SnSi5C6 in P3m1, +2.4% biaxial strain in the (0001) plane by GLLB-SC => calculated band-gap energy 2.19 eV
Pd3TeSe5 in P3m1 by PBE+D3(BJ) => density of states N(E) averaged over approximately E_F ± 0.2 eV 0.445 states/eV per atom
La1 Ru3 Sn2 in P6/mmm by WC => density of states N(E) averaged over approximately E_F ± 0.2 eV 1.153 states/eV per atom, DOS spin polarization near E_F -13.40 %, largest single-site spin moment (m_max) 0.281 μ_B
NbS2, sheet by PBE (remark: without LO-TO splitting) => top zone-centre optical mode 376 cm⁻¹
N4 Sn2 Ti1 in I-42d by PET-MAD-S 1.6 (machine-learned potential) => ΔE_f -0.38 eV/atom
Co6 Mn1 Pt1 in P4/mmm, +1% uniaxial strain along [110] by PBEsol (remark: doubtful) => average strain perpendicular to the loading direction -0.237 %
Pt1 S2 Se2 Sn1 in Pm, at 8 GPa by PBE+D3(BJ) => unit cell dimension a 4.796 angstrom, unit cell dimension b 3.683 angstrom, c-axis lattice parameter 6.345 angstrom, mass per unit volume 7.940 g/cm^3, average nearest-neighbor distance 2.455 angstrom, smallest first-neighbour distance of sulfur 2.407 angstrom
orthorhombic NaBF4 by r2SCAN+D3(BJ) (remark: doubtful: it includes the strain energy of another functional's geometry) => ΔE_f -3.17 eV/atom; vs measured: formation enthalpy -1845 kJ/mol (298 K, Kubaschewski's thermochemical tables)